{"formula": "body-centered cubic rubidium", "case": "biaxially strained by +1.6% in the (111) plane", "xc": "DFT (PBEsol)", "phonon-limited basal-plane resistivity at 300 K [micro-ohm cm]": 16.03, "phonon-induced electrical resistivity in the c direction at 300 K [micro-ohm cm]": 14.79, "electron-phonon coupling parameter": 0.184, "300 K electron mean free path [nm]": 17.01, "experimental value": "unstrained Rb (bcc, Im-3m): resistivity = 12.5 μΩ cm (293.15 K), resistivity = 12.5 μΩ cm (293 K)"}
{"formula": "ZnTe", "sg": "F-43m", "case": "+1% uniaxial strain along [111]", "xc": "GLLB-SC", "computed minimum direct band gap [eV]": 2.027, "experimental value": "unstrained ZnTe (F-43m): band gap = 2.3 eV (bulk)"}
{"formula": "RuNbN2", "sg": "P-3m1", "xc": "PET-MAD-S 1.6 (machine-learned potential)", "lowest optical phonon frequency at Γ (imaginary shown as negative) [cm^-1]": -169.1}
{"formula": "TaV3", "sg": "Fm-3m, #225", "xc": "DFT (PBEsol)", "formation enthalpy [eV per atom]": 0.05}
{"formula": "LuPdGe", "sg": "P63mc, #186", "xc": "DFT (PBE)", "electronic DOS in a window of about ±0.2 eV centered on the Fermi energy [states/eV per atom]": 0.528}
{"formula": "zinc-blende ZnSe", "sg": "F-43m", "case": "+1.5% biaxial strain in the (001) plane", "xc": "Stillinger-Weber (force field)", "energy relative to the unstrained structure [meV atom⁻¹]": 2.996, "mean in-plane normal stress in the tension-positive convention [GPa]": 1.426}
{"formula": "SrGaSnH", "sg": "P3m1, #156", "xc": "DFT (PBEsol)", "bulk elastic modulus [GPa]": 44}
{"formula": "rutile ruthenium dioxide", "case": "+1% axial strain in the [110] direction", "xc": "DFT (r2SCAN)", "electronic DOS in a window of about ±0.2 eV centered on the Fermi energy [states/eV per atom]": 0.498, "polarization-averaged intraband plasma energy [eV]": 3.455, "orientation-averaged ρλ product [10⁻¹⁶ Ω m²]": 13.57, "energy relative to the unstrained structure [meV atom⁻¹]": 1.453, "tension-positive uniaxial stress [GPa]": 4.492, "experimental value": "unstrained RuO2 (P42/mnm): plasma energy = 5.22 eV (Drude term of Drude-Lorentz fit, bulk)"}
{"formula": "Mg8Pb3Ge", "sg": "Pm-3m, #221", "xc": "DFT (PBEsol)", "mass density [g cm⁻³]": 4.884, "mean nearest-neighbour distance [angstrom]": 2.857, "unit cell dimension a [angstrom]": 6.710, "average bond length from Pb to its 8 closest atoms [angstrom]": 2.931, "average bond length from Ge to its 8 closest atoms [angstrom]": 2.832}
{"formula": "wurtzite cadmium selenide", "case": "external pressure of 1 GPa", "xc": "AM05", "cell volume per atom [Å³/atom]": 27.8, "experimental value": "CdSe (P63mc) at ambient pressure: volume = 28.05 Å³/atom (diffraction)"}
{"formula": "body-centered cubic molybdenum", "xc": "DFT (r2SCAN)", "electronic DOS in a window of about ±0.2 eV centered on the Fermi energy [states/eV per atom]": 0.570, "avg. Fermi velocity vF [10⁵ m/s]": 8.322}
{"formula": "cadmium fluoride (CdF2)", "sg": "P42/mnm, #136", "xc": "DFT (PBEsol)", "remark": "doubtful", "computed bandgap energy [eV]": 2.71, "experimental value": "CdF2 (Fm-3m): band gap = 8.0 eV (approximate)"}
{"formula": "ZrTiNi2Sn2", "sg": "P-4m2", "xc": "DFT (PBEsol)", "reciprocal of the direction-averaged inverse hole effective mass [m₀]": 0.769, "VRH shear modulus G [GPa]": 75.76, "E_VRH [GPa]": 191.5, "maximum phonon frequency at Γ (simulation cell) [cm^-1]": 258.2, "energy of mixing ΔE_mix (reference states: TiNiSn and ZrNiSn, both in space group F-43m) [meV atom⁻¹]": 17.67, "Hill-averaged Poisson ratio": 0.264}
{"formula": "fluorite-type cobalt disilicide", "sg": "Fm-3m, #225", "case": "[001] axis strained by -3%, remaining dimensions unchanged", "xc": "GFN1-xTB (tight binding)", "energy relative to the unstrained structure [meV atom⁻¹]": 9.022, "tension-positive uniaxial stress [GPa]": -7.615}
{"formula": "PbSb2O6-type calcium metaantimonate", "sg": "P-31m, #162", "xc": "WC", "remark": "doubtful: it includes the strain energy of another functional's geometry", "formation enthalpy [eV per atom]": -1.96}
{"formula": "defect chalcopyrite CdAl2Se4", "sg": "I-4", "xc": "DFT (PBEsol)", "remark": "doubtful", "reciprocal of the direction-averaged inverse hole effective mass [m₀]": 0.393}